Computed values

ordered Ni₂Ge₁.₅Si₁.₅ (P6̄m2) by DFT (LDA) (remark: doubtful: it includes the strain energy of another functional's geometry) => E_form -0.35 eV per atom
YSc4Al2N7 (I4mm), -2.4% biaxial strain in the (100) plane by DFT-PBE => atomic volume 11.0 Å³/atom
Se₂W, two-dimensional structure by PBEsol+SOC => calculated smallest direct gap 1.228 eV
CoF₆InLi (P321) by PBE+U => atomic volume 12.4 Å³/atom
Ba₄O₁₂SnZr₃ (P4/mmm), (001) biaxial strain, ε = -1% by MACE-MPA-0 (machine-learned potential) (remark: without LO-TO splitting) => highest-frequency Γ mode without LO–TO splitting 689 cm⁻¹
ErTe₂Tl (R3̄m) by DFT-PBEsol => magnetic moment 0.68 μB/atom
15R-SZn (R3m), input structure: variant 2 in space group R3m by DFT-PBE => calculated band gap 2.04 eV; vs observed: SZn (F-43m): band gap 3.7 eV (295 K, optical transmission)
Al₂CuNi (P4mm) by LDA (VWN) => calculated band gap 0.00 eV
AsFeO₃ (R3m), sheared by +4.5% between the [11̄00] and [0001] axes by DFT-PBE (remark: doubtful) => conduction-band effective mass 4.45 mₑ
S₆Sn₂V (P3̄m1), ε_[0001] = -1.5%, uniaxial by DFT-HSE06 => maximum site-projected spin moment 1.199 Bohr magnetons
InPb₄Te₅ (I4/mmm), ε_[100] = -1%, uniaxial by DFT-PBEsol => total energy per atom referenced to zero strain 0.442 meV atom⁻¹, uniaxial stress σ (positive in tension) -0.448 GPa
AlGa₂InO₆ (R3) by DFT (LDA) => calculated smallest direct gap 2.686 eV
InS (C2/m) by PBE+D3(BJ) => avg. NN distance at the S site (3 neighbors) 2.585 Å
Se₂Zr (P3̄m1), ε_[11̄00] = +2%, uniaxial by DFT (LDA) => lowest ω_opt(Γ) (< 0 if imaginary) 106.5 cm⁻¹
CoMo₂S₄ (C2/m), -2.25% equibiaxial strain in (010), other strain components zero by DFT-PBE => density of states N(E) averaged over approximately EF ± 0.2 eV 0.526 states/eV per atom, total energy per atom referenced to zero strain 15.99 meV atom⁻¹, mean in-plane stress (negative in compression) -7.557 GPa
RuTi (Pm3̄m), in the RuZr lattice by DFT-r2SCAN => density of states N(E) averaged over approximately EF ± 0.2 eV 0.239 states/eV per atom, mean carrier speed at the Fermi energy 5.209 10⁵ m/s
Cd₄S₂SeTe (P3m1) by DFT-HSE06 => calculated smallest direct gap 0.792 eV
Ti2SeS (P-6m2) by DFT-r2SCAN => lowest ω_opt(Γ) (< 0 if imaginary) 202.6 cm⁻¹
TaRu2Co (P4/mmm) by DFT-PBE => E_form -0.19 eV per atom
Al₂HfO₆Sr (R32) by MACE-MPA-0+D3(BJ) (machine-learned potential) => atomic volume 10.3 Å³/atom
rocksalt AlAs by DFT-r2SCAN => atomic volume 18.2 Å³/atom; vs observed: AlAs (F-43m): volume 22.67 Å³/atom (diffraction)
Bi₃K₅Sr₂ (I4/mmm) by DFT-r2SCAN => conduction-band effective mass 0.13 mₑ
AgCoO₂ (R3̄m), ε_[0001] = +1.5%, uniaxial by DFT-r2SCAN => lowest ω_opt(Γ) (< 0 if imaginary) 86.88 cm⁻¹
N₅Ti₈ (P4̄m2), +1.5% equibiaxial strain in (100), other strain components zero by DFT (LDA) => calculated band gap 0.00 eV